DFT results

compound	space group	system	theory	remark	result	lab value
B4CO4	-	(110)-oriented film, ~12 Å thick, indexed on the ordered crystal's axes, outermost O replaced by S	PBEsol	-	ionisation energy 6.10 eV	-
B3P2Sb	Imm2	Ge substituting for B (next to 3 P and 1 Sb), 1 in 27	PBEsol	-	substitutional energy 2.04 eV	-
HfSnO4	P-421m	Ge substituting for Sn, 1 in 4	HSE06	-	calculated largest gap near EF 4.437 eV; calculated energy separation between the highest filled and lowest empty states 4.437 eV	-
HgBa2PSb(1 0 0) surface	P21/m	7.6 Å slab	PBEsol	-	calculated band-gap energy 0.35 eV	-
GeS	P3m1	2D slab, N = 3 layers	rVV10	doubtful	ionisation energy 6.28 eV	GeS (orthorhombic (GeS-type, Pnma)): ionisation energy 5.7 eV (photoemission)
Ni4SrO8	R-3m	Pt on the Ni site (site 1 of 2), on 1 of 8 sublattice sites	PBEsol+DMFT	-	largest paramagnetic-state d-shell local moment at long times 1.762 μB; largest instantaneous d-shell magnetic moment 1.834 μB	-
BiI	P-1	neutral I vacancy (site 3 of 4), 32-atom cell	HSE06+D3(BJ)	-	calculated largest gap near EF 0.714 eV; calculated energy separation between the highest filled and lowest empty states 0.714 eV; total magnetization of the cell 1 μB; largest on-site spin moment 0.411 μB	undoped BiI (C2/m): band gap 0.09 eV (ARPES)
SnTlFe2O6	R3	Si on the Sn site, on 1 of 4 sublattice sites	PBEsol	-	N(E) within ~0.4 eV of EF 0.474 states/eV per atom; electron spin polarization in an energy window around EF -8.29 %; total magnetization of the cell 2.1 μB; largest on-site spin moment 3.568 μB	-